delafossite copper(I) ferrite by r2SCANh (remark: the magnetic order is undecided) => maximum atomic magnetic moment μ_max 3.99 Bohr magnetons, saturation magnetization 0.00 T; vs experimental value: ordered moment 4.4 μB (delafosite, for Fe), saturation moment per atom 1.25 μB (delafossite, rhombohedral, powder, in a saturating field, 8 K, pulsed-field magnetization)
tetragonal Mn3Pt4Ga [I4/mmm] by r²SCAN => maximum atomic magnetic moment μ_max 4.05 Bohr magnetons, saturation magnetization 0.00 T, magnitude of the spin polarisation of the Fermi-level density of states 0.00 %, energy advantage of parallel spin alignment over the best alternative arrangement -139 meV per magnetic atom
tetragonal Ti3Bi [I4/mmm] by GGA-PBEsol => maximum atomic magnetic moment μ_max 0.47 Bohr magnetons, saturation magnetization 0.13 T, magnitude of the spin polarisation of the Fermi-level density of states 26 %, energy advantage of parallel spin alignment over the best alternative arrangement 12 meV per magnetic atom
CoSc2HfO6 [Ibca] by r2SCAN+U+rVV10 (remark: the magnetic order is undecided) => maximum atomic magnetic moment μ_max 2.63 Bohr magnetons, saturation magnetization 0.00 T, energy advantage of parallel spin alignment over the best alternative arrangement -1 meV per magnetic atom
Pt2FeAl [Pmmn] by r²SCAN => maximum atomic magnetic moment μ_max 3.29 Bohr magnetons, saturation magnetization 0.00 T, magnitude of the spin polarisation of the Fermi-level density of states 0.00 %, energy advantage of parallel spin alignment over the best alternative arrangement -26 meV per magnetic atom
monoclinic Ni7Ga2O10 [P21/m] by r2SCAN+U => maximum atomic magnetic moment μ_max 1.69 Bohr magnetons, saturation magnetization 0.06 T, energy advantage of parallel spin alignment over the best alternative arrangement -86 meV per magnetic atom
Mn6Fe16Ge7 [Fm-3m] by r²SCAN (remark: the magnetic order is undecided) => maximum atomic magnetic moment μ_max 4.05 Bohr magnetons, saturation magnetization 0.24 T, magnitude of the spin polarisation of the Fermi-level density of states 14 %, energy advantage of parallel spin alignment over the best alternative arrangement -13 meV per magnetic atom
orthorhombic AcNiRu [Imma] by r²SCAN (remark: the magnetic order is undecided) => maximum atomic magnetic moment μ_max 0.15 Bohr magnetons, saturation magnetization 0.03 T, magnitude of the spin polarisation of the Fermi-level density of states 14 %, energy advantage of parallel spin alignment over the best alternative arrangement 2 meV per magnetic atom
orthorhombic Ba6SrAgSn8O24 [Amm2] by r2SCANh => maximum atomic magnetic moment μ_max 0.42 Bohr magnetons, saturation magnetization 0.02 T
tetragonal Gd2BiO2 [I4/mmm] by r²SCAN => maximum atomic magnetic moment μ_max 6.85 Bohr magnetons, saturation magnetization 0.00 T, magnitude of the spin polarisation of the Fermi-level density of states 0.00 %, energy advantage of parallel spin alignment over the best alternative arrangement -8 meV per magnetic atom
orthorhombic CoFe4Te4 [Pmm2] by r²SCAN => maximum atomic magnetic moment μ_max 3.07 Bohr magnetons, saturation magnetization 0.00 T, energy advantage of parallel spin alignment over the best alternative arrangement -115.9 meV per magnetic atom
YMnSi [P4/nmm] by r²SCAN => maximum atomic magnetic moment μ_max 3.60 Bohr magnetons, saturation magnetization 0.00 T, magnitude of the spin polarisation of the Fermi-level density of states 0.00 %, energy advantage of parallel spin alignment over the best alternative arrangement -162 meV per magnetic atom
cubic CePt4In [F-43m] by r²SCAN (remark: the magnetic order is undecided) => maximum atomic magnetic moment μ_max 0.16 Bohr magnetons, magnitude of the spin polarisation of the Fermi-level density of states 17 %, energy advantage of parallel spin alignment over the best alternative arrangement 1 meV per magnetic atom
rhombohedral Fe6CoGe [R-3m] by r²SCAN => maximum atomic magnetic moment μ_max 2.93 Bohr magnetons, saturation magnetization 2.18 T, magnitude of the spin polarisation of the Fermi-level density of states 37 %, energy advantage of parallel spin alignment over the best alternative arrangement 47 meV per magnetic atom
tetragonal Ni3Cr2Te4 [P42/m] by r²SCAN => maximum atomic magnetic moment μ_max 3.40 Bohr magnetons, saturation magnetization 0.00 T, magnitude of the spin polarisation of the Fermi-level density of states 0.00 %, energy advantage of parallel spin alignment over the best alternative arrangement -59 meV per magnetic atom
AlV2O4 [Pmma] by r²SCAN (remark: the magnetic order is undecided) => maximum atomic magnetic moment μ_max 1.82 Bohr magnetons, saturation magnetization 0.00 T, magnitude of the spin polarisation of the Fermi-level density of states 0.00 %, energy advantage of parallel spin alignment over the best alternative arrangement -107 meV per magnetic atom
cubic Cu6MgO8 [Fm-3m] by r²SCAN (remark: the magnetic order is undecided) => maximum atomic magnetic moment μ_max 0.46 Bohr magnetons, saturation magnetization 0.13 T, magnitude of the spin polarisation of the Fermi-level density of states 64 %, energy advantage of parallel spin alignment over the best alternative arrangement -12 meV per magnetic atom
trigonal Fe7Co2 [P-3m1] by r²SCAN => maximum atomic magnetic moment μ_max 2.89 Bohr magnetons, saturation magnetization 2.49 T, magnitude of the spin polarisation of the Fermi-level density of states 23 %, energy advantage of parallel spin alignment over the best alternative arrangement 150 meV per magnetic atom
monoclinic V6Cu7Al [C2/m] by r²SCAN => maximum atomic magnetic moment μ_max 1.41 Bohr magnetons, saturation magnetization 0.00 T, magnitude of the spin polarisation of the Fermi-level density of states 0.00 %, energy advantage of parallel spin alignment over the best alternative arrangement -54 meV per magnetic atom
monoclinic V5O6 [C2/m] by HSE => maximum atomic magnetic moment μ_max 1.99 Bohr magnetons, saturation magnetization 0.00 T, energy advantage of parallel spin alignment over the best alternative arrangement -199 meV per magnetic atom
orthorhombic chromium thiochloride [Pmmn] by r2SCAN+rVV10 (remark: the magnetic order is undecided) => maximum atomic magnetic moment μ_max 2.76 Bohr magnetons, saturation magnetization 0.58 T, energy advantage of parallel spin alignment over the best alternative arrangement 0.0 meV per magnetic atom
Y2C electride [R-3m] by r2SCAN+D4 => maximum atomic magnetic moment μ_max 0.02 Bohr magnetons, saturation magnetization 0.05 T, magnitude of the spin polarisation of the Fermi-level density of states 5 %
trigonal KCu3Co4Mn2O12 [P321] by r2SCAN+U (remark: the magnetic order is undecided) => maximum atomic magnetic moment μ_max 2.63 Bohr magnetons, saturation magnetization 0.28 T, energy advantage of parallel spin alignment over the best alternative arrangement 0.0 meV per magnetic atom
tetragonal Ru4Zn2Si3 [P4/mmm] by r²SCAN (remark: the magnetic order is undecided) => maximum atomic magnetic moment μ_max 0.20 Bohr magnetons, saturation magnetization 0.02 T, magnitude of the spin polarisation of the Fermi-level density of states 17 %, energy advantage of parallel spin alignment over the best alternative arrangement 0.0 meV per magnetic atom
orthorhombic CsBa4Si5 [Pmmn] by r2SCAN+rVV10 (remark: the magnetic order is undecided) => maximum atomic magnetic moment μ_max 0.05 Bohr magnetons, saturation magnetization 0.01 T, magnitude of the spin polarisation of the Fermi-level density of states 5 %
monoclinic CsMnSe2 [C2/c] by r2SCAN+rVV10 => maximum atomic magnetic moment μ_max 3.49 Bohr magnetons, saturation magnetization 0.00 T, energy advantage of parallel spin alignment over the best alternative arrangement -87 meV per magnetic atom
rhombohedral SnVO2 [R-3m] by r²SCAN (remark: the magnetic order is undecided) => maximum atomic magnetic moment μ_max 1.50 Bohr magnetons, saturation magnetization 0.00 T, magnitude of the spin polarisation of the Fermi-level density of states 0.00 %, energy advantage of parallel spin alignment over the best alternative arrangement -2 meV per magnetic atom
tetragonal Co2Zn [P43212] by r²SCAN => maximum atomic magnetic moment μ_max 1.95 Bohr magnetons, saturation magnetization 1.16 T, magnitude of the spin polarisation of the Fermi-level density of states 46 %, energy advantage of parallel spin alignment over the best alternative arrangement 108 meV per magnetic atom
triclinic SrMnSiO5 [P-1] by r²SCAN => maximum atomic magnetic moment μ_max 2.36 Bohr magnetons, saturation magnetization 0.00 T, energy advantage of parallel spin alignment over the best alternative arrangement -36 meV per magnetic atom
hexagonal Ta18N17 [P-6m2] by r²SCAN (remark: the magnetic order is undecided) => maximum atomic magnetic moment μ_max 0.05 Bohr magnetons, saturation magnetization 0.02 T, magnitude of the spin polarisation of the Fermi-level density of states 65 %
orthorhombic Y2CoSe [Cmcm] by r²SCAN => maximum atomic magnetic moment μ_max 1.57 Bohr magnetons, saturation magnetization 0.00 T, magnitude of the spin polarisation of the Fermi-level density of states 0.00 %, energy advantage of parallel spin alignment over the best alternative arrangement -54 meV per magnetic atom
monoclinic Fe3Ni6H8 [C2/m] by r²SCAN => maximum atomic magnetic moment μ_max 2.95 Bohr magnetons, saturation magnetization 0.00 T, magnitude of the spin polarisation of the Fermi-level density of states 0.00 %, energy advantage of parallel spin alignment over the best alternative arrangement -4 meV per magnetic atom